First-principles data

With BEEF-vdW, we obtain for WOCl4 (tungsten tetrachloride oxide) in I4, No. 79 an a of 8.969 Å and a c-axis length of 4.058 Å. As measured, it has a = 8.48, c = 3.99 Å. With RPBE, we obtain for KIO4 in I41/a an a of 6.033 Å and a c-axis length of 13.955 Å. As measured, it has a = 5.75, c = 12.63 Å (tetragonal). With r2SCAN+rVV10, we obtain for Magnéli phase tetravanadium heptoxide a calculated E_g of 0.00 eV. As measured, it has a band gap of 0.15 eV. Calculations on Hf2Au intermetallic in I4/mmm, No. 139 with PBEsol yield a ΔE_f of -0.45 eV per atom. With LDA, we obtain for cubic perovskite barium lithium fluoride a V/N of 11.8 Å³ per atom. Calculations on the sodium vanadium oxide NaV2O4 in C2/c, No. 15 with vdW-DF3-opt2 yield a spin contribution to the V magnetic moment of 0.68 μB. Calculations on scheelite-type calcium molybdenum oxide in I41/a, No. 88 with HSE06 yield a total (electronic + ionic) dielectric constant of 11.1. Experiment gives it a static permittivity of 9.5 (ceramic, microwave frequency, sintered with Y2O3-Li2O aid). With rev-vdW-DF2, we obtain for rock-salt PbTe in Fm-3m an a of 6.518 Å. When it is measured, a = 6.44 Å (NaCl type (B1)). Calculations on antifluorite sodium monosulfide in Fm-3m, No. 225 with PBEsol yield a V/N of 22.9 Å³ per atom. Experiment gives it a volume of 23.39 Å³/atom (diffraction). Calculations on CsCl-type caesium iodide with B3LYP yield a ΔE_f of -1.72 eV per atom. Measurements on it find a formation enthalpy of -83.9 kcal/mol (298 K). With r2SCAN0, we obtain for FeSi-type osmium monosilicide in P213, No. 198 an a of 4.720 Å. In the lab, it shows a = 4.729 Å (cubic). With LC-ωPBE, we obtain for the potassium niobium sulfide K4Nb2S11 in Pca21, No. 29 (on the r2SCAN+rVV10 structure) a calculated E_g of 7.22 eV.